Experiment gives ZrGeTe (P4/nmm) a band gap of 0 eV (tetragonal ZrSiS-type (PbFCl-type), metallic, no gap). ZrGeTe (space group P4/nmm) was studied in DFT-PBEsol, where its computed bandgap energy equals 0.00 eV.